DFT results

crystal & symmetry & case & functional & remark & result & experimental value \\
\hline
PbO & P4/nmm, tetragonal & at the lattice parameters of SnO & PBE+D3(BJ) & without LO-TO splitting & highest phonon wavenumber at q = 0 (without LO–TO splitting) 481 1/cm & - \\
Hg2ClI & I4mm, tetragonal & ε_[110] = +1%, uniaxial & r2SCAN+D3(BJ) & - & average volume per atom 32.3 Å^3/atom & - \\
K2SBr3I3 & R3m, rhombohedral & - & GGA-PBEsol & - & ΔEf -0.86 eV/atom & - \\
Y2InVO7 & Cm & - & PET-OMat-S+D3(BJ) (machine-learned potential) & without LO-TO splitting & highest phonon wavenumber at q = 0 (without LO–TO splitting) 911 1/cm & - \\
perovskite VYO3 & Pnma, orthorhombic & initial space group P21/c & GGA-PBE & - & D(E) averaged from about 0.4 eV below to about 0.4 eV above EF 0.473 states/eV per atom; spin polarization near the Fermi level 99.63 %; max. atomic spin moment ms 1.736 Bohr magnetons & ordered moment 1.72 μB (for V, at 10 K, by neutron diffraction, on a single crystal) \\
MgCd5Se3Te3 & P3m1 & -0.5% uniaxial strain along [0001] & GGA-PBEsol & - & average volume per atom 30.9 Å^3/atom & - \\
MgNaHBr2 & Pmmm, orthorhombic & - & MACE-MPA-0 (machine-learned potential) & - & lowest ω_opt(Γ) (< 0 if imaginary) 56.45 1/cm & - \\
Ca2NF & P-3m1, trigonal & - & SevenNet-0+D3(BJ) (machine-learned potential) & - & lowest ω_opt(Γ) (< 0 if imaginary) 47.93 1/cm & - \\
MnCu2F4 & P4_122, tetragonal & - & r²SCAN & - & max. atomic spin moment ms 4.600 Bohr magnetons & - \\
SnGeC14 & P-4m2, tetragonal & external pressure of 4 GPa & PBE0@PBE & - & computed Eg 3.40 eV & - \\
WHfCSi & R3m, rhombohedral & (0001) plane strained biaxially by +1.6% & r2SCAN+rVV10 & - & D(E) averaged from about 0.2 eV below to about 0.2 eV above EF 0.176 states/eV per atom; ⟨vF⟩ 3.453 10⁵ m/s & - \\
RuWO4 & P-42_1m, tetragonal & - & GGA-PBE & doubtful: it includes the strain energy of another functional's geometry & ΔEf -1.58 eV/atom & - \\
CuAl & R-3m, rhombohedral & - & EAM (force field) & - & average volume per atom 13.4 Å^3/atom & CuAl (C2/m): volume 14.03 Å³/atom (diffraction) \\
Ca2AlNbS6 & R3 & - & GGA-PBE & - & ΔEf -1.36 eV/atom & - \\
HfIr3 & Pm-3m & - & GGA-PBE & - & average volume per atom 15.6 Å^3/atom & volume 15.23 Å³/atom (diffraction) \\
In4Al2N3As3 & P3m1 & - & SevenNet-l3i5 (machine-learned potential) & - & second-order elastic constant C44 21.74 GPa & - \\